First-principles data

We ran r2SCAN+rVV10 on monoclinic Cd$_{8}$Te$_{7}$Cl$_{2}$ in Cm, No. 8 and found that its net spin moment is 0.00 μB per atom.
We ran r2SCAN+rVV10 on monoclinic TaO$_{2}$(ClO$_{2}$) in P2$_{1}$, No. 4 and found that its low-frequency dielectric constant is 27.9.
When orthorhombic Fe$_{4}$GaB$_{4}$ in Immm, No. 71 is calculated with PBEsol, the fully quasi-harmonic average linear thermal expansivity at room temperature using the PBEsol functional is 8.6 10⁻⁶/K and the PBEsol share of the thermal expansion from γ > 0 modes offset by γ < 0 modes at room temperature is 0.0 %.
We ran r2SCAN on LaIrGa in I41md and found that its D$_{calc}$ is 9.85 g/cm^3, its E$_{hull}$ (compound itself excluded from the hull) is 45 meV/atom, its cohesive energy (E$_{coh}$) is 5.44 eV per atom and its N(E$_{F}$) is 0.63 per eV per atom.
When tetragonal lithium hexafluorohafnate in P4$_{2}$/mnm, No. 136 (temperature: 300) is calculated with Boltzmann equation in PET-MAD, on a structure that the potential relaxed and DFT didn't, the ratio of coherences' conductivity κ$_{C}$ to total lattice thermal conductivity at room temperature (Boltzmann equation, machine-learned force field) is 22 %, the fraction of the scattering of heat-carrying phonons arising from four-phonon (4ph) processes at room temperature in a Boltzmann transport calculation with a machine learning interatomic potential (MLIP) is 13 % and the MLIP-BTE mean free path Λ$_{50}$ at 50% thermal conductivity accumulation at room temperature is 5.5 nm.
When cubic V$_{3}$P in Pm$\bar{3}$n, No. 223 is calculated with PBEsol, Reuss's bound at 300 K, the PBEsol-calculated K$_{Reuss}$ at room temperature is 223.1 GPa.
We ran a learned potential, harmonic, on a structure that the potential relaxed and DFT didn't on monoclinic NaCa$_{4}$B$_{3}$O$_{9}$ in Pm, No. 6 and found that its lowest zone-center optical phonon frequency (MLIP, imaginary shown as negative) is 60 cm-1, its ω$_{max}$(Γ) (MLIP, no LO-TO splitting) is 1380 cm-1, its lowest phonon frequency at cell-doubling wavevectors from a machine-learning potential (negative if imaginary) is 46 cm-1, its imaginary soft-mode frequency from an ML potential (most negative value, 0 if none) is 0 cm-1, its MLIP maximum phonon frequency is 1404 cm-1 and its MLIP-predicted mean phonon wavenumber is 473 cm-1.
When trigonal Ca$_{2}$ThS$_{3}$ in P$\bar{3}$m1, No. 164 (wavelength: 633, thickness: 200) is calculated with PBEsol, for the best-conducting or the mean polarisation (remark: above a zero of ε1 at 1.77 eV that is too damped to count), the ħω_p of the lowest plasmon (most conductive polarisation or polarisation average) is 11.66 eV.
When Ca2CuH6 in Fm-3m is calculated with r2SCAN, the atomic volume is 9.6 Å³ per atom.
We ran r2SCAN+rVV10 on B2 potassium fluoride and found that its formation energy per atom is -2.93 eV per atom. In experiments on KF (Fm-3m), the formation enthalpy is -567.3 kJ/mol (298 K).
When tetragonal LaBiO$_{2}$Cl$_{2}$ in P4/nmm, No. 129 is calculated with r2SCAN+D4, the formation energy per atom is -2.50 eV per atom.
We ran r2SCAN+rVV10 on KLiBeF4 in I-4 and found that its formation energy per atom is -3.32 eV per atom.
When NaAgNb2O6 in Pmc21 is calculated with r2SCAN, the D$_{calc}$ is 5.65 g/cm^3, the E$_{hull}$ (compound itself excluded from the hull) is 10 meV/atom and the cohesive energy (E$_{coh}$) is 5.79 eV per atom.
When LaInO2 in R-3m is calculated with r2SCAN, the calculated minimum direct energy gap is 1.69 eV.
We ran r2SCAN on rhombohedral Mg$_{4}$Ti$_{4}$C$_{3}$O$_{5}$ in R$\bar{3}$m, No. 166 and found that its net spin moment is 0.00 μB per atom.
We ran r2SCAN+rVV10 on monoclinic CaI$_{3}$(SCN) in P2$_{1}$, No. 4 and found that its atomic volume is 32.4 Å³ per atom.
We ran HSE06, on the structure from r2SCAN, of the electrons alone, at long wavelengths on ZnGeP2O7 in P3 and found that its optical birefringence from the HSE06 hybrid functional is 0.030 and its refractive index n (HSE06) is 1.574.
When triclinic NaI$_{3}$Br$_{3}$ in P1, No. 1 is calculated with DD-RSH-CAM with spin-orbit coupling, the calculated band-gap energy is 2.65 eV.
We ran optB86b-vdW on ScRhTe in F-43m and found that its D$_{calc}$ is 7.42 g/cm^3 and its E$_{hull}$ (compound itself excluded from the hull) is -58 meV/atom.
When orthorhombic BaPdH$_{3}$ in Cmcm, No. 63 is calculated with r2SCAN, the atomic volume is 14.5 Å³ per atom.
When tetragonal ferrosoferric oxide in P4$_{1}$, No. 76 is calculated with r2SCAN+U, the atomic volume is 10.7 Å³ per atom. As measured, Fe3O4 (Fd-3m) has a volume of 10.58 Å³/atom (diffraction).
We ran r2SCAN on hexagonal Th$_{3}$Si$_{3}$BH$_{2}$ in P$\bar{6}$2m, No. 189 and found that its formation energy per atom is -0.57 eV per atom.
We ran r2SCAN+rVV10 on monoclinic bismuth triselenide in C2/c, No. 15 and found that its net spin moment is 0.00 μB per atom.
We ran HSE06 with spin-orbit coupling on tetragonal Li$_{8}$N$_{2}$Te in I4$_{1}$md, No. 109 and found that its HSE06 spin splitting at the conduction band minimum is 0.000 meV, its HSE06 band-gap energy (SOC included) is 3.34 eV, its single-axis spin fraction at the valence band edge in HSE06 is 50 %, its VBM spin splitting (HSE06) is 2 meV, its HSE06 valence-band split-off energy is 0.248 eV and its HSE06 Rashba coefficient α$_{R}$ at the CBM is 0.02 eV Å.